Task: estimate the G0W0 with spin-orbit coupling result for Sn2Pb2AuRb2Cs (space group Pmmn, No. 59).
Answer: calculated bandgap energy 1.15 eV

Q: What does HSE give for MgCs6Ge6Si2 (space group Fmm2, No. 42)?
A: The calculated bandgap energy is 1.93 eV.

Q: What does r²SCAN give for AlY3N4 (space group Pmn2_1, No. 31)?
A: The calculated bandgap energy is 0.71 eV.

Task: estimate the HSE result for GeTe (space group R3m).
Answer: calculated bandgap energy 0.91 eV
Measurements on GeTe (distorted rock salt, R3m) find a band gap of 0.6 eV.

Q: What does r²SCAN give for D03 CoFe3?
A: The calculated bandgap energy is 0.00 eV.

Task: estimate the r²SCAN+rVV10 result for SnNi3Te4 (space group R-3m, No. 166).
Answer: calculated bandgap energy 0.00 eV

Q: What does HSE give for Cu2MgSnS4 (space group Pm)?
A: The calculated bandgap energy is 0.18 eV.
Experimentally, Cu2MgSnS4 (I-42m) has a band gap of 1.6 eV.

Task: estimate the r²SCAN result for RuScAu2O6 (space group P2/m, No. 10).
Answer: calculated bandgap energy 0.00 eV

Task: estimate the r²SCAN result for SnBiBa3O4 (space group Cmcm, No. 63).
Answer: calculated bandgap energy 0.00 eV

Task: estimate the r²SCAN+rVV10 result for Ag2Be2SnS5 (space group P21).
Answer: calculated bandgap energy 1.39 eV

Q: What does r²SCANh give for Fr3TeO3I (space group P3, No. 143)?
A: The calculated bandgap energy is 4.62 eV.

Q: What does r²SCAN+rVV10 give for Ag2CuP (space group I4/mmm, No. 139)?
A: The calculated bandgap energy is 0.00 eV.

Q: What does HSE give for Zn2CdTeSe2 (space group Cc, No. 9)?
A: The calculated bandgap energy is 1.94 eV.

Q: What does r²SCAN+rVV10 give for ScPdTe3 (space group P3, No. 143) (no spin)?
A: The calculated bandgap energy is 0.00 eV.

Q: What does r²SCAN give for Nd2Zr3N3 (space group C2/m) (remark: 4f levels left out)?
A: The calculated bandgap energy is 0.00 eV.

Q: What does r²SCAN give for Sn4CaBa (space group P-3m1, No. 164)?
A: The calculated bandgap energy is 0.00 eV.

Q: What does r²SCAN+U+rVV10 give for Fe3O3(OH)3·H2O (space group P2_12_12_1, No. 19)?
A: The calculated bandgap energy is 2.25 eV.

Q: What does r²SCAN+rVV10 give for InAuMgSe2 (space group P3m1, No. 156)?
A: The calculated bandgap energy is 1.66 eV.

Q: What does r²SCAN+rVV10 give for LaCu3O5C (space group P-1, No. 2)?
A: The calculated bandgap energy is 1.26 eV.

Q: What does r²SCAN give for Sc2HfSi (space group C2/m)?
A: The calculated bandgap energy is 0.00 eV.

Q: What does r²SCAN give for Mn3CuLiSe4 (space group P-43m, No. 215)?
A: The calculated bandgap energy is 2.08 eV.

Task: estimate the HSE result for Th2GeTe (space group R-3m, No. 166).
Answer: calculated bandgap energy 0.00 eV

Task: estimate the r²SCAN+rVV10 result for InCuXeBr4 (space group C2/c, No. 15).
Answer: calculated bandgap energy 1.50 eV

Q: What does r²SCAN give for CaY2H6 (space group Immm)?
A: The calculated bandgap energy is 0.00 eV.

Task: estimate the r²SCAN+rVV10 result for Mg2P2O6·10H2O (space group P-1, No. 2).
Answer: calculated bandgap energy 4.82 eV

Task: estimate the DD-r²SCANH with spin-orbit coupling result for Si3As2 (space group P6_3/mmc, No. 194).
Answer: calculated bandgap energy 2.10 eV

Task: estimate the HSE result for MgPo (space group Fm-3m) (remark: without spin-orbit coupling).
Answer: calculated bandgap energy 0.47 eV

Q: What does HSE give for Fe3PS6 (space group Cm, No. 8)?
A: The calculated bandgap energy is 1.34 eV.

Q: What does HSE give for MgDy2S4 (space group I-42d, No. 122) (remark: 4f levels left out)?
A: The calculated bandgap energy is 3.22 eV.
Experimentally, MgDy2S4 (monoclinic) has a band gap of 2.38 eV (single crystal).

Q: What does r²SCANh give for TiAgNS (space group Pmmn, No. 59)?
A: The calculated bandgap energy is 1.19 eV.

Q: What does HSE give for CaLiSi2 (space group Pnma, No. 62)?
A: The calculated bandgap energy is 0.00 eV.

Task: estimate the r²SCAN result for TcMoBa2O6 (space group P4/mmm, No. 123).
Answer: calculated bandgap energy 0.00 eV